Calculated properties

TaVMoC2 [R3m] (+3% uniaxial strain along [1-100]) was studied in GGA-PBE, where its theoretical E_g equals 0.00 eV. Within GGA-PBE, anatase TiO₂ [I4₁/amd] (+1.5% biaxial strain in the (001) plane) (remark: without LO-TO splitting) is found to have an ω_max(Γ) of 568 cm^-1. In experiments on unstrained TiO2 (anatase, I41/amd), the highest zone-centre phonon is 639 cm⁻¹ (powder, Raman). In₂S₂Se [P3̄m1] was studied in DFT-LDA, where its DOS within ~0.2 eV of E_F equals 0.457 states/eV per atom. Within GGA-PBE, ordered Ge₀.₅Si₀.₅O₂ [P2₁/c] (+1% uniaxial strain along [100]) is found to have a mean atomic volume of 8.8 A^3/atom. Within r²SCAN, normal spinel Mg₂TiO₄ [Fd3̄m] is found to have a low-frequency dielectric constant of 9.6. Experimentally, Mg2TiO4 (Fd-3m) has a static permittivity of 14 (spinel, 293 K, at 1 MHz). Within PET-OMAD-S (machine-learned potential), CdAs [Pbca] is found to have a mean atomic volume of 23.3 A^3/atom. half-Heusler TiNiSn was studied in DFT-LDA (remark: without LO-TO splitting), where its ω_max(Γ) equals 264 cm^-1. Measurements on TiNiSn (F-43m) find a highest zone-centre phonon of 255 cm⁻¹ (Raman spectroscopy). Within PBE+D3(BJ), Sn₃SSe₅ [P3m1] (-2% biaxial strain in the (0001) plane) is found to have a length of lattice vector a of 3.736 Å, a unit cell dimension c of 18.28 Å, a theoretical density of 5.884 g/cm3, a nearest-neighbor distance averaged over all atoms of 2.681 Å, a d_min(Se–first shell) of 2.699 Å and a longest center-to-vertex distance in the Se coordination polyhedron of 2.704 Å. Within HSEsol, Ba₂AlNbO₆ [P4/mmm] (at 7.5 GPa) is found to have a theoretical lowest direct bandgap of 1.891 eV. Within GGA-PBE, an ultrathin sheet of V₂O₅ is found to have a theoretical E_g of 2.10 eV. Within GGA-PBE, D022 VAl₃ (remark: doubtful) is found to have a DOS within ~0.2 eV of E_F of 0.198 states/eV per atom. Within GGA-PBEsol, GeSi₂O₆ [C222] (-0.5% uniaxial strain along [100]) is found to have an electron effective mass of 0.54 m_e. HfSSe [P2/m] was studied in optB88-vdW, where its ΔE_f equals -1.63 eV atom⁻¹. WMo2ReS8 [P3m1] (+2% biaxial strain in the (0001) plane) was studied in PBE+D3(BJ), where its length of lattice vector a equals 3.212 Å, its unit cell dimension c equals 23.81 Å, its theoretical density equals 6.390 g/cm3, its nearest-neighbor distance averaged over all atoms equals 2.409 Å, its d_min(Re–first shell) equals 2.387 Å and its longest center-to-vertex distance in the Re coordination polyhedron equals 2.390 Å. Within rev-vdW-DF2, PbSnI₄ [R3̄m] (+0.5% biaxial strain in the (0001) plane) is found to have a mean atomic volume of 41.9 A^3/atom. PtNi₃Si₄ [P2₁] (+4.5% uniaxial strain along [001], other dimensions held) was studied in GGA-PBE (remark: doubtful), where its strain energy equals 16.98 meV/atom. AlBN₂ [Cm] (-0.5% biaxial strain in the (001) plane) was studied in r2SCAN+rVV10, where its theoretical E_g equals 2.69 eV. Within GGA-PBEsol, ordered Sn₀.₅Ge₀.₅ [P6₃mc] (at 1.5 GPa) is found to have a total DOS at the Fermi energy of 0.023 states/eV per atom. Within SevenNet-0+D3(BJ) (machine-learned potential), TaNbO₅ [Pmm2] (-0.5% uniaxial strain along [001]) (remark: doubtful) is found to have a strain energy of 0.288 meV/atom and a uniaxial stress (+ tensile, − compressive) of -1.431 GPa. Li4CoZnIn2 [R3m] was studied in GGA-PBEsol, where its DOS within ~0.2 eV of E_F equals 0.451 states/eV per atom. GaBAsSb [P3m1] was studied in DFT-LDA (remark: doubtful: the cell is unstable against strain in DFT), where its C11 equals 135.2 GPa, its C12 equals 70.00 GPa, its C13 equals 44.44 GPa, its C33 equals 76.53 GPa and its C44 equals -19.85 GPa. Within PBE+D3(BJ), an ultrathin sheet of ordered MoSe₀.₅Te₁.₅ (+1.5% biaxial strain in its plane) is found to have a nearest-neighbor distance averaged over all atoms of 2.663 Å, a thickness between the outermost atoms of 10.27 Å, a d_min(Te–first shell) of 2.692 Å and a longest center-to-vertex distance in the Te coordination polyhedron of 2.845 Å. ordered Cd₀.₅Zn₀.₅S [P3m1] was studied in GW (G0W0@PBE), where its theoretical lowest direct bandgap equals 2.107 eV. TaTiWC₃ [I4mm] was studied in GGA-PBE, where its mean atomic volume equals 10.7 A^3/atom. Within HSE06@PBE, an ultrathin sheet of SnGeSeTe (remark: doubtful: the step to a band edge, which was taken from another method's bands, may not hold here) is found to have a theoretical E_g of 0.88 eV. Within GGA-PBEsol, CuPt-ordered In₀.₅Ga₀.₅As is found to have a mean atomic volume of 25.5 A^3/atom. BaB₂ZrO₆ [R3̄] (-2% biaxial strain in the (0001) plane) was studied in GGA-PBEsol, where its theoretical lowest direct bandgap equals 4.702 eV. Mn₂AlB₂ MAB phase (spins alternating (100) planes) was studied in GGA-PBE, where its DOS within ~0.4 eV of E_F equals 0.615 states/eV per atom, its largest atomic spin magnetic moment equals 0.000 μB and its energy difference ΔE with respect to the ferromagnetically initialised state equals 6.72 meV per Mn atom. Experimentally, Mn2AlB2 (Cmmm) has an ordered moment of 0.71 μB (for Mn, 1.6 K, neutron powder diffraction). Sn2Ge7Pb3 [P3m1] was studied in MACE-MPA-0 (machine-learned potential), where its C44 equals 10.65 GPa, its Voigt-Reuss-Hill Poisson ratio ν_VRH equals 0.358, its polycrystalline longitudinal elastic wave velocity v_l equals 3.076 km/s, its isotropic aggregate V_S equals 1.447 km/s and its θ_D from the mean sound velocity equals 156.7 K. Within optB88-vdW, AgYF₂I₂ [R3m] is found to have a directionally averaged hole effective mass (harmonic mean) of 0.725 m_e. Within r²SCAN, Ba2LaCu3O7 [Pmmm] (+1.6% biaxial strain in the (001) plane, other dimensions held) (remark: doubtful) is found to have a DOS within ~0.4 eV of E_F of 0.314 states/eV per atom. Within GGA-PBE, beta-Si₃N₄ (-1% uniaxial strain along [0001]) is found to have a theoretical lowest direct bandgap of 4.624 eV. Experiment gives unstrained Si3N4 (c (cubic), Fd-3m) a band gap of 4.8 eV.